First-principles data

YAgCs₂Cl₆ (Fm-3m) was studied in PBE0@PBE, where its calculated band-gap energy equals 6.29 eV.
Al₂SeS (Pmn2₁) (+1% strain applied along the [001] axis) was studied in DFT-LDA, where its calculated band-gap energy equals 1.66 eV.
Within HSE06@PBE, ZnCdMgO₃ (P3m1) (+3% strain applied along the [0001] axis) is found to have a calculated band-gap energy of 1.86 eV.
Within GGA-PBE, Sn₄ZnPdY₂ (P4/mmm) (lattice parameters set to Y₂PdCdSn₄ values) is found to have a calculated band-gap energy of 0.00 eV.
Within HSE06@PBE, MoW₂O₉ (Cmmm) is found to have a calculated band-gap energy of 1.89 eV.
HfSnO4 (Cmmm) (+1% biaxial strain in the (001) plane) was studied in DFT-LDA, where its calculated band-gap energy equals 2.18 eV.
Within GGA-PBEsol, zinc monoselenide (ZnSe) is found to have a calculated band-gap energy of 1.24 eV. As measured, it has a band gap of 2.7 eV (bulk).
Ta2O5 (Cmmm) (+2% biaxial strain in the (100) plane) was studied in GLLB-SC, where its calculated band-gap energy equals 4.36 eV. When Ta2O5 (phase not stated) is measured, the band gap is 4.0 eV (n-type).
Within GGA-PBE, PtNa₄O₄ (I4/m) is found to have a calculated band-gap energy of 0.00 eV.
Within GGA-PBEsol, rock-salt strontium monotelluride (Fm-3m) is found to have a calculated band-gap energy of 1.55 eV. In the lab, it shows a smallest direct gap of 3.6 eV (optical spectroscopy).
MoSeTe (P-3m1) (+3% equibiaxial strain in (0001)) was studied in GW (G0W0 from PBE) (remark: doubtful), where its calculated band-gap energy equals 0.60 eV.
TiSi₃O₈ (P3) (lattice parameters set to GeSi₃O₈ values) was studied in DFT-LDA, where its calculated band-gap energy equals 4.31 eV.